Computed values

CrBi3As [P-1] / r²SCAN+rVV10 / V/N: 28.1 Å³ per atom
BaN2 [I4/mmm, no. 139] / r²SCAN / V/N: 18.7 Å³ per atom [experiment: BaN2 (C2/c): volume 18.39 Å³/atom (295 K, diffraction)]
SrFe4O7 [P-31c] / r²SCANh / V/N: 12.7 Å³ per atom
Rb2GeF6 [I-42m] / r²SCAN / V/N: 23.1 Å³ per atom [experiment: Rb2GeF6 (P63mc): volume 16.35 Å³/atom (diffraction)]
KP [P2_12_12_1, no. 19] / r²SCAN+rVV10 / V/N: 27.2 Å³ per atom [experiment: volume 27.59 Å³/atom (diffraction)]
AlN2O6F [C2/c, no. 15] / r²SCAN+rVV10 / V/N: 11.2 Å³ per atom
NiPdF4 [P4/mmm] / r²SCAN+U / V/N: 12.6 Å³ per atom
CaCO3 [Cmcm, no. 63] / r²SCAN / V/N: 14.6 Å³ per atom [experiment: CaCO3 (R-3c): volume 12.27 Å³/atom (diffraction)]